[DFT (r2SCAN)] Pb4C3Ge (Amm2), -3% (010) biaxial strain: mean density of states in a window of roughly ±0.2 eV centred on EF = 0.181 states/eV per atom, average in-plane stress (tensile positive) = -3.975 GPa
[PBE+D3(BJ)] Sb2SeTe2 (R3m), +0.5% [1-100] uniaxial strain: cell volume per atom = 29.6 Å³ per atom [experiment: unstrained Sb2SeTe2 (R-3m): volume 30.32 Å³/atom (302 K, diffraction)]
[GW (G₀W₀@PBE)] cubic CsPbBr3 (Pm-3m), external pressure of 4.5 GPa: calculated band gap = 1.58 eV
[DFT-PBEsol] tetragonal rutile SnO2: lowest zone-center optical phonon frequency (negative if imaginary) = 103.8 cm⁻¹
[MACE-MPA-0 (machine-learned potential)] SrPbO2 (P4/mmm) (remark: without LO-TO splitting): top zone-centre optical mode = 225 cm⁻¹
[DFT (r2SCAN)] ScInO3 (Pm-3m): mean density of states in a window of roughly ±0.2 eV centred on EF = 0.408 states/eV per atom, Voigt–Reuss–Hill shear modulus = 45.81 GPa, Hill-averaged Young's modulus = 124.2 GPa, c11 = 275.5 GPa, c12 = 77.61 GPa, c44 = 25.77 GPa
[PET-OMat-S (machine-learned potential)] GaAl4Sb5 (R3m) (remark: without LO-TO splitting): top zone-centre optical mode = 321 cm⁻¹
[DFT-PBE] BeCd3Hg3S7 (R3m): effective mass of electrons = 0.07 mₑ